crystal, symmetry, method, remark, ΔH_f [eV per atom], experiment
Mo3CrAl2C2, P3m1, RPA@r2SCAN, -, -0.19, -
MnGa2, P4/mmm, optPBE-vdW, -, -0.15, -
Ta6AlGaP, P-6, DFT (r2SCAN), -, -0.44, -
Ga4Fe5Si, "P4/mmm, tetragonal", DFT-PBEsol, -, -0.24, -
Ge2TiSe2Te2, "C2/m, monoclinic", r2SCAN+rVV10, doubtful: it includes the strain energy of another functional's geometry, -0.34, -
SnNiCu2, "R3m, rhombohedral", AM05, doubtful: it includes the strain energy of another functional's geometry, -0.04, "SnNiCu2 (alloy, Fm-3m): formation enthalpy -56.39 kJ/mol, or -0.1461 eV/atom (298 K, tin solution drop calorimetry)"
NbTaTe, "P4mm, tetragonal", HSE06+D3(BJ), -, -0.36, -
AlCu2Pt, "P4/mmm, tetragonal", DFT (LDA), -, -0.49, -